Simulation summary

Formula; Symmetry; Case; Method; Remark; Maximum zone-center phonon frequency (no LO-TO splitting) [1/cm]; observed
Zn3Cd2HgTe6 (zinc cadmium mercury telluride); P3m1; -; hybrid DFT (HSE06); without LO-TO splitting; 191; -
MgIn2TiO6; R3; -; DFT (PBEsol); without LO-TO splitting; 661; -
LiSrP (lithium strontium phosphide); P-6m2; -; hybrid DFT (HSE06); without LO-TO splitting; 428; -
MnOsAl intermetallic; P4/nmm; +1% [100] uniaxial strain; DFT (r2SCAN); without LO-TO splitting; 392; -
Zn4SeTe3; Cmmm; -; PET-OMat-S (machine-learned potential); without LO-TO splitting; 150; -
Cu3SbSe4; P-43m; -; DFT (r2SCAN); without LO-TO splitting; 197; -
InGa2AlAs4 (indium gallium aluminum arsenide); I-4; -; DFT (PBEsol); without LO-TO splitting; 339; -
TiPtNiZn intermetallic; I-4m2; -1.5% [100] uniaxial strain; DFT (r2SCAN); without LO-TO splitting; 281; -
KAgBr2; P4/nmm; -; r2SCAN+D3(BJ)-ATM; without LO-TO splitting; 175; -
CsCl-type cobalt monosilicide; -; -; hybrid DFT (HSE06); without LO-TO splitting; 277; CoSi (P213): highest zone-centre phonon = 420 cm⁻¹ (single crystal, infrared reflectivity)
layered LiMoO2; R-3m; -; DFT (PBEsol); without LO-TO splitting; 652; -
TiNiSb (titanium nickel antimonide); P4/nmm; -; DFT (LDA); without LO-TO splitting; 263; -
MgHgSe2; Pmn21; -; DFT (r2SCAN); without LO-TO splitting; 259; -
LaRhGe3 (lanthanum rhodium germanide); I4mm; constrained to the LaCoGe3 lattice; DFT (PBEsol); without LO-TO splitting; 296; unstrained LaRhGe3 (body-centred tetragonal, non-centrosymmetric, I4mm): highest zone-centre phonon = 267.1 cm⁻¹ (single crystal, 10 K, Raman scattering)
Sc2In2YN5 (scandium indium yttrium nitride); R3m; -; hybrid DFT (HSE06); without LO-TO splitting; 638; -
W2TiSi2C5; R3m; +3% [0001] uniaxial strain; PET-MAD-S 1.6 (machine-learned potential); without LO-TO splitting; 758; -